With r2SCAN+U, we obtain for monoclinic Cr2Nb4O13 (C2/m) a mass per unit volume of 4.55 g/cm³ and a ΔE vs. competing phases of 39 meV per atom.
With r²SCAN, we obtain for monoclinic strontium orthotitanate (Sr2TiO4) (P2_1/m) a total magnetic moment per atom of 0.00 μ_B/atom.
Calculations on monoclinic Cs2Nb3Tc3S6 (Pm) with r²SCAN yield a mass per unit volume of 4.97 g/cm³ and a cohesion energy of 5.18 eV/atom.
Calculations on rhombohedral Y2FeOs3 (R-3m) with r²SCAN yield a largest site-resolved magnetic moment of 2.77 μ_B, a spontaneous magnetization of 0.26 T, an absolute value of the spin polarization at EF of 34 % and an energy by which FM order is favored over the best competing order of 63 meV per magnetic atom.
With PBEsol+DMFT at 600 K with a fixed double counting, we obtain for hexagonal FeCo2Ir2 (P6_3/mmc) (double counting: fixed, kelvin: 600) a proportion of states on the magnetic ions at the poorer edge of the DMFT band gap, defined as 0 if the gap is absent or set by a broad band of 0.0 %.
Calculations on monoclinic CsCrF3 (C2/c) with r2SCAN+U+rVV10 yield a total magnetic moment per atom of 0.00 μ_B/atom.
Calculations on Mn4TaS8 (R3m) (double counting: fixed, kelvin: 600) with PBEsol+DMFT at 600 K with a fixed double counting yield a proportion of states on the magnetic ions at the poorer edge of the DMFT band gap, defined as 0 if the gap is absent or set by a broad band of 0.0 % and a mean persistent Mn moment (DMFT) of 3.9 μ_B.
Calculations on monoclinic KMn4O8 (C2/m) with r2SCAN+U+rVV10 (remark: the magnetic order is undecided) yield a total magnetic moment per atom of 0.38 μ_B/atom.
With r2SCAN+rVV10, we obtain for CsYb2Br5 (I4/mcm) a total magnetic moment per atom of 0.00 μ_B/atom.
Calculations on monoclinic Gd6S11 (P2) with GGA-PBE yield a heat of formation of -1.80 eV/atom.
With r2SCAN+U, we obtain for FeB2O3F2 (P2/c) a heat of formation of -2.51 eV/atom.
With a learned potential, which relaxed it where DFT didn't, we obtain for trigonal Ta3CAs (P3m1) a MLFF-relaxed volume of 14.97 Å³ per atom, a formation energy ΔEf predicted by a machine-learned interatomic potential (MLIP) for its own relaxed structure of -0.556 eV/atom and a MLIP E_hull (MLIP-relaxed structure) of 149 meV per atom.
Calculations on tetragonal UCo2Si2 (I4/mmm) with r²SCAN yield a heat of formation of -0.62 eV/atom.
Calculations on KAtF4 (I4/mcm) with PBE0 yield a calculated Eg (direct) of 4.89 eV, a mass per unit volume of 4.41 g/cm³ and a ΔE vs. competing phases of 27 meV per atom.
With r²SCAN, we obtain for tetragonal Ba2CoRuO6 (I4/mmm) a heat of formation of -2.05 eV/atom.
With r2SCAN+U+rVV10, we obtain for TlMnO(OH)3 (C2) a mass per unit volume of 5.51 g/cm³ and a ΔE vs. competing phases of 43 meV per atom.
With r²SCAN, we obtain for K2ZnMnF6 (Fm-3m) a heat of formation of -2.92 eV/atom.
Measurements on Ca3SiO5 (Cm) find a volume of 13.36 Å³/atom (diffraction). With r²SCAN, we obtain for rhombohedral tricalcium silicate (Ca3SiO5) (R-3) a V/N of 16.7 Å³ per atom.
Experiment gives RbFeF4 (Pbcm) a volume of 15.10 Å³/atom (diffraction). With r²SCAN, we obtain for tetragonal rubidium tetrafluoroferrate(III) (RbFeF4) (P4/mbm) a V/N of 15.4 Å³ per atom.
With TASK, we obtain for monoclinic CaLuAlO4 (C2/m) a calculated offset of the lowest direct gap above the band gap from the TASK meta-GGA of 0.73 eV.
Calculations on orthorhombic LiCaP (Pnma) with r²SCAN yield a total magnetic moment per atom of 0.00 μ_B/atom.
With r2SCAN+rVV10, we obtain for Li3CrI6 (C2/m) a mass per unit volume of 4.64 g/cm³, a ΔE vs. competing phases of 32 meV per atom and a cohesion energy of 2.78 eV/atom.
With r²SCAN, we obtain for orthorhombic PaTaO5 (Pma2) an optical dielectric constant of 4.73, a lowest optical phonon frequency ω_opt(Γ) of 63 cm^-1 and a highest optical phonon frequency for q → 0 including the nonanalytic term of 919 cm^-1.
With r2SCAN+rVV10, we obtain for RbTiCl3 (P-6m2) a total magnetic moment per atom of 0.00 μ_B/atom.
With GGA-PBE, we obtain for U3Fe2Si7 (Cmmm) a heat of formation of -0.45 eV/atom.
Calculations on monoclinic Co2V3O10 (C2/m) with r²SCAN yield a largest site-resolved magnetic moment of 0.48 μ_B.
With r²SCAN, we obtain for orthorhombic cadmium germanium nitride (CdGeN2) (Pca2_1) a calculated bandgap of 1.34 eV.
With r²SCAN, we obtain for BaSrGa4H4 (P-3m1) a calculated bandgap of 0.00 eV.
Calculations on tetragonal Ta2NbNi9 (I4/mmm) with r²SCAN yield a V/N of 12.0 Å³ per atom.
With r2SCANh, we obtain for cubic Li6PdBr8 (Fm-3m) a r2SCANh band gap of 1.73 eV and a r²SCANh direct–fundamental gap difference of 0.15 eV.
With HSE, we obtain for triclinic Rb2TiSb2S6 (P-1) a calculated Eg (direct) of 1.48 eV.
Calculations on hexagonal Hf6PtAl2 (P-62m) with r²SCAN yield a calculated bandgap of 0.00 eV.